Simulation summary

Formula & Symmetry & System & measured & Method & Remark & Result \\
\hline
PbBr$_{2}$ & P6$_{3}$mc & 2D form, layer count 1 & bulk PbBr2 (Pnma): optical gap 3.93 eV (8 K, two-photon excitation spectroscopy) & HSE06@PBE & - & computed VBM–CBM gap 3.66 eV \\
BP & P6$_{3}$/mmc & 2D form, 3 layers thick & BP (F-43m): smallest direct gap 4.25 eV (film, photo- and electroreflectance) & rev-vdW-DF2 & - & computed min. direct gap 0.183 eV \\
W$_{3}$S$_{5}$Se & Cm & 2D form, layer count 1 & - & PBE+D3(BJ) & - & cleavage energy E$_{cl}$ 0.55 J/m² \\
SbSeI & Pnma & substitutional Bi impurity at the Se site, 1 out of 8 & - & optB88-vdW & doubtful: it includes the strain energy of another functional's geometry & ΔE$_{sub}$ 1.37 eV \\
VCoPd3Ni3 & P-4m2 & - & - & PBEsol & - & cell volume per atom 12.4 Å³/atom \\
TiWN2 & P-6m2 & (11-20) surface, 8.5 Å film & - & PBE & doubtful: it includes the strain energy of another functional's geometry & γ$_{surf}$ 2.85 J/m² \\
Rh & Fm-3m & (001) surface, 11.5 Å film & - & MEAM (force field) & - & γ$_{surf}$ 2.91 J/m² \\
HfZrN2 & C2/m & - & - & r²SCAN & - & electronic DOS in a window of about ±0.2 eV centered on the Fermi energy 0.248 states/eV per atom \\